DFT results

r2SCAN meta-GGA run on NbMoN2 (space group P3m1) finished: average DOS within approximately ±0.2 eV of the Fermi level = 0.317 states/eV per atom
LDA (VWN) run on InGaNAs (space group P3m1) (remark: doubtful) finished: avg. Fermi velocity vF = 3.629 10⁵ m/s
PET-OMat-S (machine-learned potential) run on Ni3AgCu2Ge2 (space group Pmm2) finished: incompressibility = 132 GPa
GW (G₀W₀@LDA) run on orthorhombic perovskite potassium metaniobate finished: theoretical band gap = 3.37 eV
DFT (PBE) run on digallium trisulfide (Ga2S3) (space group R-3c), lattice parameters set to In2S3 values (remark: without LO-TO splitting) finished: ω_max(Γ) = 243 cm⁻¹ [expt.: unstrained Ga2S3 (Cc): highest zone-centre phonon = 407 cm⁻¹ (powder, Raman scattering)]
DFT-LDA run on CsRbFe4As4 (space group Cmmm) finished: magnetic moment = 0.33 μB per atom
DFT (PBEsol) run on α-quartz silicon(IV) oxide (space group P3221), biaxially strained by +2% in the (0001) plane, cell otherwise fixed finished: strain energy Es = 1.602 meV atom⁻¹, mean in-plane stress σ∥ (positive = tensile) = 1.355 GPa
DFT (PBEsol) run on ZrSi2N4 (space group P21/m) finished: volume per atom = 12.4 A^3/atom
DFT (PBE) run on CsCu2I3 (space group Cmcm), biaxially strained by +2.25% in the (010) plane, cell otherwise fixed finished: electron band mass = 0.27 m_e
PBE+D3(BJ) run on W2Re2Se7Te (space group P3m1) finished: magnetic moment = 0.07 μB per atom
r2SCAN+rVV10 run on Ge2SbInTe5 (space group P3m1), +1.2% (0001) biaxial strain finished: average DOS within approximately ±0.4 eV of the Fermi level = 0.228 states/eV per atom, strain energy Es = 1.722 meV atom⁻¹, mean in-plane stress σ∥ (positive = tensile) = 0.842 GPa
DFT (PBEsol) run on ZrTaTi2Si4 (space group Pmm2) finished: average DOS within approximately ±0.2 eV of the Fermi level = 0.534 states/eV per atom
DFT (PBE) run on Ga5PAs4 (space group R3m), +1% (0001) biaxial strain (remark: doubtful: the gap is so narrow that the bands may be inverted) finished: direction-averaged hole mass mh (harmonic mean) = 0.052 m_e
B3LYP run on zinc-blende ZnSe finished: theoretical band gap = 2.53 eV [expt.: band gap = 2.69 eV (bulk, UV-Vis absorption)]
PET-OMat-S (machine-learned potential) run on Mg3Zn2Cd3Se8 (space group Pm) finished: lowest optical phonon frequency at Γ (imaginary shown as negative) = 31.93 cm⁻¹
GFN1-xTB (tight binding) run on metallic rhodium (Rh) (space group Fm-3m), pressure: 2.5 GPa finished: volume per atom = 14.0 A^3/atom [expt.: Rh (Fm-3m) at ambient pressure: volume = 13.75 Å³/atom (diffraction)]